DFT results

Calculations on AgLiH2 (P4_2/mcm, no. 132) with r2SCAN+rVV10 yield a crystallographic density Dx of 4.03 g/cm3 and an atomization energy per atom of 2.38 eV per atom.
Calculations on Mg2GaB2 (R-3m) with r2SCAN yield a mean atomic volume of 13.2 Å³/atom.
With r2SCAN, we obtain for LuOF (P21/c) a mean atomic volume of 13.3 Å³/atom.
With HSE06, we obtain for GaCsTe3 (P2_1/c, no. 14) a theoretical band-gap energy of 2.02 eV.
With DD-r2SCANH with spin-orbit coupling, we obtain for InMg3NaTe5 (P3m1, no. 156) a theoretical band-gap energy of 1.71 eV.
With r2SCAN, we obtain for Rh2BaGe2 (I4/mmm, no. 139) an E_f of -0.82 eV per atom.
With r2SCAN+rVV10, we obtain for C-type aluminium metaphosphate (Cc, no. 9) a magnetization M of 0.00 μB/atom.
Calculations on LaFeTcO6 (P1) with r2SCAN yield an E_f of -2.13 eV per atom.
Calculations on B2 ScRh (Pm-3m) with r2SCAN yield a crystallographic density Dx of 7.42 g/cm3, an atomization energy per atom of 5.81 eV per atom and a density of states at the Fermi energy of 0.27 per eV per atom.
Calculations on OsFeBa2O6 (Fm-3m, no. 225) with r2SCAN yield a theoretical band-gap energy of 0.42 eV.
With r2SCAN+rVV10, we obtain for YCaCs2Br6 (P-6m2, no. 187) a magnetization M of 0.00 μB/atom.
With r2SCAN, we obtain for CaLu2O4 (Fd-3m) a magnetization M of 0.00 μB/atom.
Calculations on K3Fe2O4Cl (C222) with PBE yield an E_f of -1.41 eV per atom.
With r2SCAN+U, we obtain for Cr2SrO4 (Pmmn, no. 59) a magnetization M of 0.00 μB/atom.
Calculations on Zn2Sr3Li2P4 (P-3m1, no. 164) with r2SCANh yield a magnetization M of 0.00 μB/atom.
Calculations on vanadium(III) oxyfluoride (Pmmn, no. 59) with r2SCAN+rVV10 yield a crystallographic density Dx of 4.44 g/cm3 and an atomization energy per atom of 5.81 eV per atom. When VOF (rutile, P42/mnm) is measured, the density is 4.46 g/cm³ (directly observed density).
With r2SCAN+rVV10, we obtain for Cr2AlSeCl5 (Cm, no. 8) a crystallographic density Dx of 3.04 g/cm3, an energy relative to the most stable decomposition products of 106 meV atom⁻¹ and an atomization energy per atom of 3.64 eV per atom.
With r2SCAN+U, we obtain for Sr2VWO6 (I4/m) (remark: the magnetic order is undecided) a max. atomic moment of 1.48 μB.
With HSE06, we obtain for scheelite-type barium tungsten oxide (I4_1/a, no. 88) a theoretical band-gap energy of 6.42 eV.
With r2SCAN, we obtain for InAu (P6_3/mmc, no. 194) a G-modulus of 11 GPa and an elastic modulus of 30 GPa.
Calculations on Ca5Si3 (I4/mcm) with r2SCAN yield a mean atomic volume of 26.9 Å³/atom. When Ca5Si3 (I4/mcm) is measured, the volume is 27.13 Å³/atom (diffraction).
With PBE, we obtain for WRbF7 (R3m, no. 160) an E_f of -2.76 eV per atom.
With r2SCAN+rVV10, we obtain for Bi3TlO4Br2 (P4/mmm, no. 123) an E_f of -1.27 eV per atom.
With HSE06, we obtain for FeVF6 (R-3) a mean atomic volume of 13.4 Å³/atom.